Computed values

- HfAg (space group P4/nmm): rev-vdW-DF2 ΔE_f -0.14 eV/atom
- L12 Al₃Sc (space group Pm3̄m): r2SCAN0 ΔE_f -0.50 eV/atom [lab value: formation enthalpy -0.451 eV/atom (L12 ordered cubic, 300 K)]
- Fe₃P (space group I4̄): optB88-vdW ΔE_f -0.31 eV/atom [lab value: formation enthalpy -39 kcal/mol (298 K)]
- HoRh2 (space group Fd-3m): B3LYP ΔE_f -0.95 eV/atom